Simulation summary

r²SCAN+rVV10 predicts that a Ni-for-As substitution in BiAsSe3 [R3m, No. 160] (1 out of 7) (remark: doubtful: the cells may differ in a second way, such as a distortion that only some of them made, so their differences needn't come from the stated change) has a lattice constant a of 3.962 Å, a lattice constant c of 28.78 Å, a mean distance from the doped site to its 6 nearest neighbours of 2.589 Å and a change in volume per atom of 0.550 %.

r²SCAN gives a (1 0 0) slab of BaTiPt [P4/nmm, No. 129] (11.3 Å thick film) a density of states within about 0.2 eV of the Fermi level of 1.412 states/eV per atom.

PBEsol gives Ac4CoCl5 [Immm, No. 71] a density of states within about 0.2 eV of the Fermi level of 0.404 states/eV per atom.

PBEsol gives Sc12CuIn3 [P4/mmm, No. 123] (remark: doubtful) a density of states within about 0.4 eV of the Fermi level of 1.264 states/eV per atom.

BEEF-vdW gives a neutral vacancy on the Si sublattice (site 4 of 6) in Si11C [P-4m2, No. 115] (Si-rich environment, 48 atoms per supercell) (remark: doubtful: it includes the strain energy of another functional's geometry) a formation energy of 3.03 eV.

r²SCAN predicts that a Zn-for-Cu substitution in Pd6CuAs [C2/m, No. 12] (1 out of 4) has a density of states within about 0.4 eV of the Fermi level of 0.636 states/eV per atom.

PBEsol gives a (11-20) slab of SrAgP [P63/mmc, No. 194] (4.4 Å thick film) a theoretical band gap of 0.62 eV.

HSE12s predicts that a (11-20) slab of SrMgZn2Ge2 [P-3m1, No. 164] (10.7 Å thick film) has a work function of 3.63 eV.

mTASK gives MgZnCdS2Se [Cc] a theoretical band gap of 4.03 eV.

r²SCAN gives chalcopyrite-type ZnSnP2 a lattice constant a of 5.655 Å and a lattice constant c of 11.31 Å. When it is measured, a = 5.65, c = 11.3 Å.

HSE06 gives ordered Cs0.5K0.375Rb0.125CdSb0.5As0.5 [P1, No. 1] a formation energy of -0.47 eV/atom.

PBEsol+D3 predicts that a (1 0 0) slab of ordered CdSe0.2Te0.8 [I-4m2, No. 119] (9.1 Å thick film) has a theoretical band gap of 1.44 eV. When bulk CdSe0.2Te0.8 (alloy, F-43m) is measured, the band gap is 1.43 eV (photoluminescence).

PET-OMAD-S (machine-learned potential) gives a W-for-Nb substitution in Nb2Pd9Bi [P4/mmm, No. 123] (1 out of 4) a substitution energy of 1.83 eV.

MACE-MPA-0 (machine-learned potential) gives a (1 0 0) slab of CaCuP2 [Cmcm, No. 63] (10.2 Å thick film) a surface energy of 0.62 J/m2.

PBEsol+DMFT predicts that the (010) surface of PtNiGe2 [P21/m] (3.6 Å film) has a largest lasting moment of a d shell in the paramagnet of 0.086 μB, a largest instantaneous moment of a d shell of 0.998 μB and a mass enhancement of the quasiparticles of 1.139.

HISS predicts that a (0 1 0) slab of ordered In0.2Ga0.8As0.8Sb0.2 [Cm, No. 8] (8.2 Å thick film) has a theoretical band gap of 1.81 eV.

HISS predicts that RuIrCu [P4/nmm] has a density of states within about 0.2 eV of the Fermi level of 0.509 states/eV per atom.

PBEsol predicts that TiGa6AlAs8 [P1] (far pair) has an interaction energy of the pair (negative for attraction) of -0.222 eV.

PBEsol gives U3PdPt2In3 [P-6] a magnetic moment of 0.74 μB/atom.

HSE06 gives CsRb2Ag3As2 [R-3m, No. 166] an elastic constant C44 of 11.69 GPa, an energy of mixing from Cs3Ag3As2 and Rb3Ag3As2 in the R-3m structure of -12.49 meV/atom, a Poisson's ratio (Hill average) of 0.304, a longitudinal speed of sound in a polycrystal of 2.582 km/s, a transverse speed of sound in a polycrystal of 1.370 km/s and an elastic Debye temperature of 143.8 K.

MACE-MPA-0 (machine-learned potential) gives a (1 1 0) slab of Ca2Au3Al4Si2 [Cmmm, No. 65] (8.1 Å thick film) a surface energy of 0.95 J/m2.

r²SCAN predicts that a Cd-for-Li substitution (site 1 of 3) in Li2PtO3 [C2/m, No. 12] (1 out of 12) has a substitution energy of 3.73 eV.

LDA predicts that the (110) surface of MgNiN [P4/mmm] (6.6 Å film) has a density of states within about 0.2 eV of the Fermi level of 0.552 states/eV per atom, a spin polarisation near the Fermi level of -5.13 % and a largest spin moment on one atom of 0.293 μB.

PBEsol gives Ga substituting for Zn in Cd3ZnS3Te [P3m1] (1 in 4) (remark: doubtful: the moment doesn't fit the electron count, so bands are partly filled on this k-mesh) a theoretical gap between filled and empty levels of 0.000 eV.